Computed values

* TlPF6 (R-3): MS-B86bl volume 17 Å³ per atom; vs expt.: TlPF6 (Pa-3): volume = 15.64 Å³/atom (diffraction)
* PtPdSe4 (P2_1/c), ε_biax = +4.5% in the (001) plane, all other strains zero: r2SCAN+rVV10 softest optical mode frequency at q = 0 (negative if unstable) 11.77 cm⁻¹
* Ba2CaAl (P4/mmm): PBEsol mean ρ0 × λ over crystal directions 27.48 10⁻¹⁶ Ω m², ρλ perpendicular to the c-axis 22.63 10⁻¹⁶ Ω m², ρ × λ parallel to the c axis 48.17 10⁻¹⁶ Ω m², Poisson's ratio (Voigt–Reuss–Hill average) 0.220, longitudinal wave speed cL in a polycrystal 2.981 km s⁻¹, transverse acoustic velocity vT in polycrystalline form 1.786 km s⁻¹
* KAl2NbO6 (C2/m): r2SCAN (remark: without LO-TO splitting) highest optical phonon frequency at Γ 910 cm⁻¹
* Rb2Na3LiH6 (C2): PBEsol direction-averaged hole mass mh (harmonic mean) 1.260 m_e, Voigt–Reuss–Hill shear modulus 12.96 GPa, E_VRH 31.49 GPa, max. Γ phonon freq. (computed cell) 990.7 cm⁻¹, Poisson's ratio (Voigt–Reuss–Hill average) 0.214, longitudinal wave speed cL in a polycrystal 4.134 km s⁻¹
* TaS (P6_3/mmc): r2SCAN volume 15 Å³ per atom
* K2CdBr3Cl (Cm): PBEsol transverse acoustic velocity vT in polycrystalline form 1.505 km s⁻¹, elastic Debye temperature θD 159.7 K
* GaAl2P3 (C222_1): PET-OMAD-S (machine-learned potential) elastic Debye temperature θD 466.0 K
* BaLaPd2P2 (P-3m1), at 1.5 GPa: HSEsol+SOC volume 22 Å³ per atom
* Rb2AuCuSe2 (C2/m): WC formation enthalpy -0.7 eV per atom
* AuAg2Zn (I4/mmm): HSEsol calculated energy gap 0.0 eV
* TaPd2 (Cmcm), ε_biax = +1.6% in the (001) plane, all other strains zero: PBEsol (remark: without LO-TO splitting) highest optical phonon frequency at Γ 203 cm⁻¹
* CaAgGaAl2 (I4mm): r2SCAN formation enthalpy -0.4 eV per atom
* SrHfP2 (R-3m): PBEsol mean ρ0 × λ over crystal directions 46.80 10⁻¹⁶ Ω m², ρλ perpendicular to the c-axis 42.45 10⁻¹⁶ Ω m², ρ × λ parallel to the c axis 58.87 10⁻¹⁶ Ω m², Poisson's ratio (Voigt–Reuss–Hill average) 0.235, longitudinal wave speed cL in a polycrystal 4.993 km s⁻¹, transverse acoustic velocity vT in polycrystalline form 2.939 km s⁻¹
* ordered InP0.2Sb0.8 (Imm2): MS-PBEl calculated energy gap 0.0 eV
* Hf2Nb2Al3 (P6/mmm): HISS calculated energy gap 0.0 eV
* Ga5Si (P-62m): PET-MAD-S 1.6 (machine-learned potential) formation enthalpy 0.3 eV per atom
* RbScGeBr6 (P312): PBEsol (remark: doubtful) electron effective mass m* 7.29 m_e
* Ti3Nb3Au2 (R32): PET-MAD-S 1.6 (machine-learned potential) (remark: without LO-TO splitting) highest optical phonon frequency at Γ 284 cm⁻¹
* Sc3BiAs4O16 (P2): HSE06 volume 11 Å³ per atom
* HfAu2 (I4/mmm), on the lattice of TiAu2: PET-OMat-S (machine-learned potential) (remark: without LO-TO splitting) highest optical phonon frequency at Γ 164 cm⁻¹
* Cd3Mg2STe4 (R3m): PBEsol formation enthalpy -0.6 eV per atom
* MnCr2S4 (P-1): r2SCAN (remark: doubtful) volume 18 Å³ per atom; vs expt.: MnCr2S4 (Fd-3m): volume = 18.45 Å³/atom (diffraction)
* TiTaMo2Ge2 (P4mm): SevenNet-0 (machine-learned potential) volume 16 Å³ per atom